DFT results

tetragonal B2La2N2NiRh (P-4m2) by r²SCAN -> volume 13.5 Å³/atom
orthorhombic ordered Sn0.25Si0.75 (Imm2), +0.8% [001] uniaxial strain by mBEEF -> volume 23.3 Å³/atom
tetragonal GeLaPRu2 (I4mm), (001) plane strained biaxially by +2% by vdW-DF-C09 -> volume 18.0 Å³/atom
rhombohedral Ga5NP4 (R3m) by r²SCAN -> volume 18.4 Å³/atom
KBC (P63/mmc) by PBEsol -> volume 11.3 Å³/atom
monoclinic B3InP2Sb2 (C2) by r²SCAN -> volume 17.8 Å³/atom
Rb3Tl2InO6 (C2/m) by MACE-MPA-0 (machine-learned potential) -> volume 17.0 Å³/atom
orthorhombic Ba2SrY (Pmmm) by PET-MAD-S 1.6 (machine-learned potential) -> volume 49.2 Å³/atom
hcp Ru (P63/mmc), +1.5% uniaxial strain along [0001] by r²SCAN -> volume 13.6 Å³/atom [experimental value: unstrained Ru (P63/mmc): volume = 13.55 Å³/atom (diffraction)]
orthorhombic ordered Hf0.75Ti0.25Ir (Imm2) by HSE06 -> volume 16.7 Å³/atom
tetragonal PPd5Si (P4/mmm) by r²SCAN -> volume 14.5 Å³/atom
tetragonal CN2Nb2Zr (I4mm) by PET-MAD-S 1.6 (machine-learned potential) -> volume 11.6 Å³/atom
tetragonal Li3O4V (I-42m) by PET-OMat-S (machine-learned potential) -> volume 11.0 Å³/atom [experimental value: Li3O4V (Pmn21): volume = 10.65 Å³/atom (diffraction)]
tetragonal ordered Sr0.5Ca0.5F2 (P4/nmm), (2+2) SL by PBEsol -> volume 14.6 Å³/atom
orthorhombic Cu2SiTe3 (Cmc21) by r²SCAN -> volume 26.0 Å³/atom
Ca3Hg2Ga (P4/mmm) by LDA -> volume 24.0 Å³/atom
PbGeSi6 (Cm) by HSE06 -> volume 22.4 Å³/atom
rhombohedral Au3Sr (R-3m) by PET-OMat-S (machine-learned potential) -> volume 24.7 Å³/atom
Li2CaMgCl6 (R3) by optB88-vdW -> volume 21.7 Å³/atom
ErPdSn (P-62m) by PBEsol -> volume 21.1 Å³/atom
In4GaP3Sb2 (R3m) by PET-OMAD-S (machine-learned potential) -> volume 27.7 Å³/atom
cubic AgGa7 (Fm-3m) by LDA -> volume 16.9 Å³/atom
Hf3ZrIn2C2 (P3m1) by r²SCAN -> volume 17.8 Å³/atom
trigonal CdCl6RhTl (P312), (10-10) plane strained biaxially by -0.5% by SCAN+rVV10 -> volume 27.4 Å³/atom
MgLi5 (P-62m) by r²SCAN -> volume 20.7 Å³/atom
monoclinic LuO4W (P2/c), (010) plane strained biaxially by +2.4% by r²SCAN -> volume 12.0 Å³/atom
tetragonal CdIn2P4Si (I-42m) by r²SCAN -> volume 23.5 Å³/atom
SrCu2In2 (I4/mmm) by PET-OMat-S (machine-learned potential) -> volume 22.6 Å³/atom
Pb4Hg2Se3Te3 (Cm) by PBEsol -> volume 28.8 Å³/atom
monoclinic AlGaSe3 (Cc) by SevenNet-l3i5 (machine-learned potential) -> volume 29.1 Å³/atom
tetragonal Al5CuTa2 (P4/mmm) by PET-OMAD-S (machine-learned potential) -> volume 15.3 Å³/atom
Ba2ZnCd3Ge4 (C222) by vdW-DF3-opt1 -> volume 23.7 Å³/atom